DFT results

1. rhombohedral LiTlSr$_{2}$Br$_{6}$ (space group R3, No. 146): r2SCAN+rVV10 cell volume per atom 34.1 Å³/atom
2. monoclinic C$_{15}$H$_{16}$INO$_{3}$ (space group P2$_{1}$, No. 4): r2SCAN+rVV10 cell volume per atom 9.9 Å³/atom
3. Ti3NbIn2C2 (space group P3m1): r2SCAN meta-GGA cell volume per atom 15.2 Å³/atom
4. ThPaV2O8 (space group I-4): r2SCAN+U cell volume per atom 12.6 Å³/atom
5. C8H12N2S2Zn2 (space group Cmc21): r2SCAN+rVV10 cell volume per atom 9.4 Å³/atom; vs observed: volume 9.79 Å³/atom (293 K, diffraction)
6. tetragonal Rb$_{3}$Pa$_{2}$Se$_{5}$Cl$_{2}$ (space group I4/mmm, No. 139): r2SCAN+rVV10 cell volume per atom 34.8 Å³/atom
7. Hf5Ge4 (space group P63/mcm): r2SCAN meta-GGA cell volume per atom 18.4 Å³/atom
8. monoclinic FrTl$_{4}$F$_{5}$ (space group C2/m, No. 12): r2SCAN meta-GGA cell volume per atom 23.2 Å³/atom